DFT results

| formula | symmetry | system | method | remark | result | experiment |
|---|---|---|---|---|---|---|
| ScCa2TaO6 | Pmm2 | - | LAK | doubtful | hole effective mass (harmonic mean over directions) 1.614 m₀ | - |
| SrCu4As2 | R-3m | - | MS2 | - | DOS near E_F (about ±0.2 eV) 0.237 states/eV per atom | - |
| hexagonal germanium dioxide | - | - | DFT-PBE | - | V/N 14.4 Å3/atom | volume 13.53 Å³/atom (diffraction) |
| Mg2ScV | Pmmm | ISPIN = 1 | DFT-r2SCAN | - | DOS near E_F (about ±0.4 eV) 1.271 states/eV per atom | - |
| VSeTe | P-6m2 | on the lattice of MoSeTe | PBE+D3(BJ) | - | DOS near E_F (about ±0.2 eV) 0.621 states/eV per atom; spin polarization near the Fermi level -28.89 %; max. atomic spin moment m_s 0.851 μ_B | - |
| ZrTi6N7 | R-3m | - | DFT-PBE | - | DOS near E_F (about ±0.4 eV) 0.419 states/eV per atom | - |
| EuGeN2 | P3m1 | uniaxial strain ∥ [1-100]: -1.2% | DFT-PBEsol | - | net spin moment 1.68 μB per atom | - |
| Tl2CrI6O18 | R-3 | - | DFT-r2SCAN | - | max. atomic spin moment m_s 2.150 μ_B | - |
| Ag4BN2Cl | P4/mmm | - | DFT-PBEsol | - | formation energy from the elements 0.22 eV/atom | - |
| AlB2-type hafnium diboride | - | - | DFT-PBEsol | - | formation energy from the elements -1.09 eV/atom | formation enthalpy -80 kcal/mol (298 K) |
| TaMo2 | I4/mmm | - | DFT-PBE | - | V/N 16.5 Å3/atom | - |
| CaV2B2O7 | R-3c | - | DFT-r2SCAN | - | net spin moment 0.00 μB per atom | - |